compound & symmetry & measured & theory & average volume per atom [Å³ per atom] \\
\hline
trigonal Li2N2Zr & P-3m1 & - & r²SCAN+rVV10 & 10.0 \\
Cs2O & Fm-3m & Cs2O (R-3m): volume = 33.10 Å³/atom (diffraction) & PBE & 32.2 \\